DFT results

We ran BEEF-vdW on post-perovskite CaPtO3 and found that its ΔE_f is -1.60 eV atom⁻¹.
We ran revPBE on AlB2-type ScB2 (P6/mmm) and found that its ΔE_f is -0.82 eV atom⁻¹. As measured, ScB2 (P6/mmm) has a formation enthalpy of -63.3 kcal/mol (298 K).
We ran PET-OMat (a learned potential that was trained on PBE), at its own relaxed structure and not DFT's on GdPt intermetallic (Pnma, No. 62) and found that its ΔE_f is -1.22 eV atom⁻¹. As measured, it has a formation enthalpy of -218.6 kJ/mol, or -1.133 eV/atom (powder, direct synthesis calorimetry).
We ran HSE06+D3 on Ba3 Cl1 In1 S4 (I4/mcm, No. 140) and found that its ΔE_f is -2.12 eV atom⁻¹.
We ran BEEF-vdW on thallium selenoiodide (Tl6SeI4) (P4/mnc, No. 128) and found that its ΔE_f is -0.66 eV atom⁻¹. Experimentally, it has a formation enthalpy of -609.7 kJ/mol, or -0.5745 eV/atom (298 K, EMF).
We ran HSEsol on β-pyrochlore CsOs2O6 and found that its ΔE_f is -1.17 eV atom⁻¹.
We ran PBE on melilite-type strontium magnesium disilicate and found that its ΔE_f is -2.98 eV atom⁻¹. Experiment gives Sr2MgSi2O7 (P-421m) a formation enthalpy of -921.74 kcal/mol (298 K).
We ran r2SCAN on rutile magnesium fluoride (P42/mnm, No. 136) and found that its ΔE_f is -3.83 eV atom⁻¹. Measurements on MgF2 (P42/mnm) find a formation enthalpy of -1123.4 kJ/mol (298 K).
We ran r2SCAN+rVV10 on manganese metasilicate (MnSiO3) (P21/c, No. 14) and found that its ΔE_f is -2.64 eV atom⁻¹. Measurements on MnSiO3 (P-1) find a formation enthalpy of -301.3 kcal/mol (298 K).
We ran MS2 on B2 HfCo (Pm-3m) and found that its ΔE_f is -0.48 eV atom⁻¹. Experimentally, HfCo (Pm-3m) has a formation enthalpy of -85.6 kJ/mol (298 K, direct synthesis calorimetry).
When Mg2Cu intermetallic (Fddd, No. 70) is calculated with AM05, the ΔE_f is -0.07 eV atom⁻¹. In the lab, Mg2Cu (Fddd) shows a formation enthalpy of -26.4 kJ/mol (powder, solution calorimetry in liquid tin).
We ran PBE+D3 on TiS3 (P21/m) and found that its ΔE_f is -1.05 eV atom⁻¹.